## Na3LiZn2S4 [Imm2], at 20 GPa
SevenNet-0 (machine-learned potential) results
atomic volume: 15 Å³/atom

## TiPdSi2 [Pmc21], -1.5% (001) biaxial strain
PBEsol results
density of states N(E) averaged over approximately EF ± 0.2 eV: 0.460 states/eV per atom
strain energy: 4.178 meV per atom
average of the two in-plane principal stresses (tension taken as positive): -3.008 GPa

## 4H-ZnS, +1.5% (0001) biaxial strain
LDA results
lattice constant a: 3.804 Å
unit-cell edge length c: 12.16 Å
calculated density: 4.248 g cm⁻³
nearest-neighbor distance averaged over all atoms: 2.304 Å
distance from zinc to the closest atom in its first coordination shell: 2.301 Å
longest Zn bond length in the first coordination shell: 2.317 Å
experimental value: unstrained ZnS (4H, P63mc): a = 3.82, c = 12.48 Å; unstrained ZnS (wurtzite, P63mc): density = 4.1 g/cm³ (300 K)

## Li4SiO4 [Cmcm]
MACE-MPA-0 (machine-learned potential) results
remark: without LO-TO splitting
maximum zone-center phonon frequency (no LO-TO splitting): 871 cm⁻¹

## WMoS4 [R3m]
GFN1-xTB (tight binding) results
remark: doubtful: it relaxed to a cell whose proportions differ from the given one's by over 8%
atomic volume: 17 Å³/atom

## fcc Ru
PBE results
K0: 313 GPa
experimental value: Ru (P63/mmc): bulk modulus = 320.8 GPa (298 K, isothermal)

## cubic SrHfO3 [Pm-3m]
PBE0@PBE results
computed smallest valence-to-conduction band gap at the same k-point: 6.570 eV
experimental value: SrHfO3 (Pnma): band gap = 6.1 eV (film, spectroscopic ellipsometry)

## Ta4Nb2N3 [Cm], -1% (001) biaxial strain
r2SCAN results
atomic volume: 13 Å³/atom

## Sn2CO6 [C222]
SevenNet-0 (machine-learned potential) results
atomic volume: 17 Å³/atom

## TiV3O6 [R3], (0001) plane strained biaxially by +1%, remaining dimensions unchanged
HSEsol results
maximum atom-resolved spin moment: 1.801 Bohr magnetons

## Sc3B5N8 [Pmm2]
rev-vdW-DF2 results
computed smallest valence-to-conduction band gap at the same k-point: 0.500 eV

## Ba5FeAl8 [C2/m]
PBE results
ΔEf: -0.1 eV per atom